## Mo2 S1 Te7 W2 [Cm, #8]
PBE results
calculated lowest direct band-gap energy E_dir: 0.764 eV

## Mo1 Se5 Te3 W3 [Pm, #6]
HSE06 results
calculated lowest direct band-gap energy E_dir: 1.155 eV

## Hg1 Mg2 Se1 Te2 [P3m1, #156], in the Cd₂HgSeTe₂ lattice
HSEsol results
calculated lowest direct band-gap energy E_dir: 1.246 eV

## 4H-silicon carbide [P6₃mc, #186], +2.25% (0001) biaxial strain, out-of-plane dimension fixed
HSE06@PBE results
calculated lowest direct band-gap energy E_dir: 4.380 eV
experiment: unstrained SiC (cubic, F-43m): smallest direct gap = 6.0 eV (300 K)

## Al2 As3 B1 [P3m1, #156]
GLLB-SC results
calculated lowest direct band-gap energy E_dir: 0.709 eV

## B1 Ga1 N1 P1 [P6̄m2, #187], in the AlBNP lattice
SCAN results
calculated lowest direct band-gap energy E_dir: 1.126 eV

## double perovskite Cs2AgInBr6 [Fm-3m], at 6 GPa
PBE0 results
calculated lowest direct band-gap energy E_dir: 1.799 eV
experiment: Cs2AgInBr6 (Fm-3m) at ambient pressure: optical gap = 2.36 eV (powder, diffuse reflectance)

## In3Ga2P3As2 [R3m]
B3LYP results
calculated lowest direct band-gap energy E_dir: 1.095 eV

## Hg1 Pb1 S1 Se1 [R3m, #160]
HSE06@PBE results
calculated lowest direct band-gap energy E_dir: 1.240 eV

## Al2 Ga1 N4 Y1 [P3m1, #156], under uniaxial strain of -2% in the [0001] direction
revPBE results
calculated lowest direct band-gap energy E_dir: 2.555 eV

## Ba1 Ca1 Cl2 F2 [P4mm, #99]
LDA results
calculated lowest direct band-gap energy E_dir: 4.762 eV

## Ge1 Si2 Sn3 [P3m1, #156], +1% (101̄0) biaxial strain, out-of-plane dimension fixed
HSE03 results
remark: doubtful: the gap is so narrow that the bands may be crossed or inverted
calculated lowest direct band-gap energy E_dir: 0.105 eV

## Na₃AsS₄ (sodium thioarsenate) [I4̄3m, #217]
PBEsol+D3 results
calculated lowest direct band-gap energy E_dir: 1.320 eV

## Bi1 K1 O6 Ti2 [Fm3̄m, #225]
HSE06+D3(BJ)-ATM results
calculated lowest direct band-gap energy E_dir: 3.255 eV
experiment: K0.5Bi0.5TiO3 (alloy, P4mm): optical gap = 3.01 eV (ceramic, direct, (αhν)^2 plot, UV-visible Tauc plot)

## Bi2 O6 Pb1 Sn1 [R32, #155], pressurized to 2.5 GPa
PBE0@PBE results
calculated lowest direct band-gap energy E_dir: 2.315 eV

## Mg1 Se2 Zn1 [R3̄m, #166], under uniaxial strain of +1% in the [0001] direction
HSE06@PBE results
calculated lowest direct band-gap energy E_dir: 1.442 eV